Simulation summary

According to DFT (r2SCAN), Ag1 Bi1 Ca1 (P63mc) has a V/N of 26.6 Å³/atom.

At the hybrid DFT (HSE06) level, Bi1 O6 Ra2 Ta1 (Cm) shows a V/N of 16.5 Å³/atom.

At the DFT (PBE) level, B2 Be5 Ca4 N8 (Cmm2) (spin polarization neglected) shows a V/N of 10.9 Å³/atom.

At the DFT (r2SCAN) level, Al1 Pt2 Sc2 (Immm) shows a V/N of 18.2 Å³/atom.

At the DFT (r2SCAN) level, Na3BS3 (C2/c) shows a V/N of 20.5 Å³/atom. Measurements on Na3BS3 (C2/c) find a volume of 20.90 Å³/atom (diffraction).

At the r2SCAN+rVV10 level, O7 Se2 Tl4 (Cm) shows a V/N of 19.5 Å³/atom.

At the DFT (r2SCAN) level, C2 Ti1 V1 (Fd-3m) shows a V/N of 9.5 Å³/atom.

According to r2SCAN+rVV10, Ir1 K1 Na1 O4 (C2/c) has a V/N of 14.5 Å³/atom.

According to DFT (r2SCAN), Nd2O2S (P-3m1) has a V/N of 18.7 Å³/atom. Experimentally, Nd2O2S (P-3m1) has a volume of 18.31 Å³/atom (diffraction).

According to DFT (r2SCAN), Ga1 S6 Y3 (Cmc21) has a V/N of 22.9 Å³/atom.

At the DFT (PBE) level, Ge3 Ni1 Tm2 (Fmmm) shows a V/N of 19.3 Å³/atom.

At the DFT (PBE) level, B2 H1 O2 (Fdd2) shows a V/N of 29.2 Å³/atom.